When PNF₂ [No. 36] is calculated with r2SCAN+rVV10, the volume is 13.2 Å^3/atom. Measurements on it find a volume of 14.20 Å³/atom (diffraction).
We ran r2SCAN+U on FePO₄ [No. 61] and found that its volume is 15.9 Å^3/atom. Experiment gives FePO4 (Pbca) a volume of 15.67 Å³/atom (295 K, diffraction).
We ran r2SCAN+U on Mn₂FeSbO₆ [No. 146] and found that its ρ is 5.58 g/cc and its formation energy ΔEcp relative to the most competing phases is -17 meV atom⁻¹. In the lab, Mn2FeSbO6 (ilmenite type, R-3) shows a density of 5.63 g/cm³.
When the barium yttrium copper oxide BaYCuO₃ [No. 62] is calculated with r²SCAN, the formation energy per atom is -2.64 eV per atom.
We ran r²SCAN on arsenolite (As₄O₆) and found that its ρ is 3.72 g/cc, its formation energy ΔEcp relative to the most competing phases is -114 meV atom⁻¹ and its cohesive energy is 4.11 eV per atom. Experimentally, it has a density of 3.86 g/cm³ (arsenolite, 298 K) and a cohesive energy of 4.1007 eV per atom (arsenolite, 0 K).
We ran r²SCAN on the scandium indium nitride Sc₂InN₂ [No. 129] and found that its formation energy per atom is -1.73 eV per atom.
We ran r²SCAN on the lanthanum yttrium rhodium oxide La₂YRhO₆ [No. 15] and found that its ρ is 6.19 g/cc, its formation energy ΔEcp relative to the most competing phases is 21 meV atom⁻¹ and its cohesive energy is 6.51 eV per atom.
We ran r²SCAN on InGe₃N₅ [No. 9] and found that its volume is 13.0 Å^3/atom.
We ran r²SCAN on CaAl₂P₂Te [No. 160] and found that its G-modulus is 37 GPa and its elastic modulus is 93 GPa.
We ran r²SCAN on LiIO₃ [No. 173] and found that its volume is 13.4 Å^3/atom. Experimentally, it has a volume of 13.44 Å³/atom (diffraction).
When Ag3ScO3 [P-1] is calculated with r²SCAN, the net magnetization is 0.00 μB per atom.
When the aluminum rhodium sulfide AlRhS₃ [No. 148] is calculated with r2SCAN+rVV10, the formation energy per atom is -0.85 eV per atom.